formula & symmetry & case & method & remark & result & experiment \\
\hline
4H-SiC with aluminum and tin doping concentrations of 10^19.6 and 10^17.2 cm^-3, respectively, grown at 1950 °C, an anion share of 0.5 and a hydrogen pressure of 10^−1 bar & - & - & VASP (PBEsol with hybrid band edges) & hydrogen from H2 or its compound with the anion, whichever gives it the lower chemical potential; in holes, at the solubility limit & base-10 logarithm of the doping limit per cm³ 17.21 & - \\
Co2GaAl & Fm-3m & - & r²SCAN & - & E$_f$ -0.36 eV atom⁻¹ & - \\
4H-SiC, doped with 10^20.3 cm⁻³ Al, grown at 2100 °C with anion share 0.9 and 10^−1 bar of hydrogen & - & - & VASP (PBEsol with hybrid band edges) & hydrogen from H2 or its compound with the anion, whichever gives it the lower chemical potential & log10 of the p-type carrier density in 1/cm³ 17.87; acceptor ionization energy 0.354 eV; decimal logarithm of the solubility in atoms per cubic centimetre 20.22; supersaturation in energy terms 0.0602 eV & - \\
monoclinic VNbCs$_2$O$_6$ & P2$_1$/m & (102) face & r2SCAN+rVV10 & - & surface energy 0.32 J/m2 & - \\
WS$_2$:Ta (N_Ta = 10^20.54 cm⁻³, T$_{growth}$ = 1100 °C, anion share = 0.6) & - & - & VASP (PBEsol with hybrid band edges) & an upper limit & log10(compensating charge concentration [cm^-3]) 12 & - \\
orthorhombic GaPd & Pnma & - & r²SCAN & - & calculated density 9.24 g/cc; E$_{coh}$ 4.03 eV atom⁻¹; DOS at E$_F$ 0.421 per eV per atom & - \\
orthorhombic Pt$_3$SiAs & Cmcm & - & a learned potential, on a structure that the potential relaxed and DFT didn't & - & equilibrium volume V$_0$ from ML force field relaxation only (no DFT relaxation) 16.06 Å³ per atom; MLIP formation energy (MLIP-relaxed structure, no DFT relaxation) -0.332 eV atom⁻¹; MLIP energy above competing phases (MLIP-relaxed structure, no DFT relaxation) 238 meV/atom & - \\
orthorhombic PdRb$_2$As$_2$ & Cmcm & - & r2SCAN+rVV10 & - & calculated bandgap 0.98 eV & - \\
Si: the Si(001) surface with 1 B, 1 Ge and 1 Si added, structure fe5ebf & - & - & our DFT code (PBEsol) & - & energy relative to the starting structure -1.83 eV & - \\
YbHCl & P4/nmm & U: 5, valence: 2 & r2SCAN+U, with Yb²⁺ and U = 5 eV & - & uppermost filled 4f level position calculated with r2SCAN + Hubbard U 2.4 eV & - \\
L12 Co$_3$W & - & (110) face & PBE & - & surface energy 3.13 J/m2 & - \\
GaAs: GaAs with 3 As removed, in charge state −1, structure 9ea976 & - & - & our DFT code (PBEsol) & - & energy relative to the starting structure -0.80 eV & - \\
Eu2Ir2GaC & Immm & - & r²SCAN & - & E$_f$ -0.63 eV atom⁻¹ & - \\
orthorhombic ZnSbO$_2$Br & Cmcm & (010) face & r2SCAN+D4 & - & surface energy 0.07 J/m2 & - \\
orthorhombic Ga$_5$CoTi & Cmmm & - & r²SCAN & - & calculated density 7.16 g/cc; E$_{hull}$ (compound itself excluded from the hull) 120 meV/atom; E$_{coh}$ 3.57 eV atom⁻¹; DOS at E$_F$ 0.42 per eV per atom & - \\
Pd$_3$Zn/Ir(111) system at a strain of +0.5% and a temperature of 240 °C & - & - & RPBE & - & d-band centre (ε$_d$) -2.25 eV; minimum exchange energy with the second layer 0.96 eV & - \\
LuInF6 & R-3 & - & r2SCAN+rVV10 & - & largest principal effective mass of holes 20.49 mₑ; energy separation to the next band at the valence band maximum 0.00 eV; minimum energy separation to the next conduction band for states near the CBM 3.66 eV; minimum splitting between the top two valence bands near the VBM 0.00 eV & - \\
quartz-type gallium arsenate & - & - & r2SCAN+rVV10 & - & E$_f$ -1.69 eV atom⁻¹ & formation enthalpy -240.6 kcal/mol (298 K) \\
tetragonal W$_3$Ta$_5$ZrAc & P4/nmm & (001) face & r²SCAN & - & surface energy 0.50 J/m2 & - \\
tetragonal CoV & P4/mmm & (111) face, no spin & PBE & - & surface energy 2.79 J/m2 & - \\
tetragonal AlNaPo$_2$ & I4/mcm & interstitial hydrogen atom ($\mathrm{H_{i}}$) & the study of a defect in HSE06 (on r2SCAN+rVV10's structures) & - & HSE06 donor charge transition level below the conduction band minimum 0.52 eV; acceptor transition level of the defect above the valence band maximum (HSE06) 0.92 eV; deepest defect level from the nearest band edge (HSE06) 0.52 eV & - \\
TaNiGe & Pnma & interstitial H & r²SCAN & - & H binding energy (one added atom) -0.31 eV; ΔV$_{rel}$(H_i) 2.2 Å³; total magnetic moment of the cell with one extra H atom relative to the pristine cell 0.00 μ_B & - \\
rhombohedral Sc$_2$CO & R$\bar{3}$m & - & r²SCAN & - & volume 12.0 Å³ per atom & - \\
trigonal cesium nonachlorodithallate(III) (Cs$_3$Tl$_2$Cl$_9$) & P$\bar{3}$m1 & - & r2SCAN+rVV10 & - & volume 30.3 Å³ per atom & Cs3Tl2Cl9 (R-3c): volume 30.91 Å³/atom (diffraction) \\
TiNbPd8 & P-4m2 & no spin & r²SCAN & - & calculated bandgap 0.00 eV & - \\
YTi6Rh3 & Cmcm & compare: mixture & LDA against the same mixture & - & formation energy with respect to competing phases (LDA) 31 meV/atom & - \\
CaMgF4 & I41/a & - & r²SCAN & - & calculated density 3.14 g/cc; E$_{hull}$ (compound itself excluded from the hull) 56 meV/atom; E$_{coh}$ 5.20 eV atom⁻¹ & - \\
trigonal lithium zirconium nitride (Li$_2$ZrN$_2$) & P$\bar{3}$m1 & - & r²SCAN & - & volume 10.1 Å³ per atom & - \\
orthorhombic sodium orthovanadate (Na$_3$VO$_4$) & Pnma & - & r²SCAN & - & E$_f$ -2.36 eV atom⁻¹ & Na3VO4 (phase not stated): formation enthalpy -420 kcal/mol (298 K) \\
tetragonal Rh$_4$Ta$_{13}$Lu$_3$ & P4/mmm & no spin & r²SCAN & - & E$_f$ -0.36 eV atom⁻¹ & - \\
ArTl2ThN2 & R-3m & - & r2SCAN+rVV10 & - & net spin moment 0.00 Bohr magnetons per atom & - \\
ATS-BPO$_4$ (400 K, 8 bar) & - & - & PBE-D3(BJ) & - & energy relative to quartz 2.84 kJ/mol per T & - \\